{"compound": "M'-YTaO4", "space_group": "P2/c, no. 13", "system": "spin-restricted", "method": "r²SCAN", "enthalpy of formation [eV/atom]": -3.6, "experimental value": "YTaO4 (M' monoclinic, P2/c): formation enthalpy -2067 kJ/mol (powder, 298 K, oxide melt solution calorimetry with literature oxide enthalpies)"}
{"compound": "orthorhombic GdAcO3", "space_group": "Pnma, no. 62", "method": "r²SCAN", "enthalpy of formation [eV/atom]": -3.7}
{"compound": "tetragonal RbLuSn", "space_group": "P4/nmm, no. 129", "method": "r²SCAN", "enthalpy of formation [eV/atom]": -0.5}
{"compound": "tetragonal RuV2O6", "space_group": "P42/mnm, no. 136", "method": "r²SCAN+U", "enthalpy of formation [eV/atom]": -2.0}
{"compound": "monoclinic Cs2P4O11", "space_group": "C2, no. 5", "method": "r²SCAN", "enthalpy of formation [eV/atom]": -2.3}
{"compound": "LiMnVO4", "space_group": "I-4", "method": "r²SCAN+U", "enthalpy of formation [eV/atom]": -2.3}
{"compound": "monoclinic FeTaO4", "space_group": "C2/m, no. 12", "method": "r²SCAN+U", "enthalpy of formation [eV/atom]": -2.6}
{"compound": "hexagonal SiC", "space_group": "P-6m2, no. 187", "method": "GGA-PBE", "enthalpy of formation [eV/atom]": 0.3, "experimental value": "SiC (β, cubic, F-43m): formation enthalpy -65.3 kJ/mol (298 K)"}